First-principles data

* ZrTeI₂ (space group C2/m): HSE06 hybrid DFT calculated band gap Eg 1.28 eV
* NbFe6Al6 (space group Immm): r2SCAN meta-GGA calculated band gap Eg 0.00 eV
* potassium metavanadate (space group C2/c): HSE06 hybrid DFT calculated band gap Eg 4.31 eV; vs experiment: KVO3 (Pbcm): band gap = 3.1 eV (powder, 295 K, diffuse reflectance)
* RbCdBrCl₂ (space group Imma): HSE06 hybrid DFT calculated band gap Eg 2.97 eV
* BiHgF₆ (space group Fm-3m): r2SCAN meta-GGA calculated band gap Eg 0.00 eV
* sodium metaborate (space group R-3m): HSE06 hybrid DFT calculated band gap Eg 5.97 eV
* LuHfO₃F (space group P2₁): HSE06 hybrid DFT calculated band gap Eg 5.82 eV
* CsTl₃F₄ (space group Pmc2₁): r2SCAN meta-GGA calculated band gap Eg 3.49 eV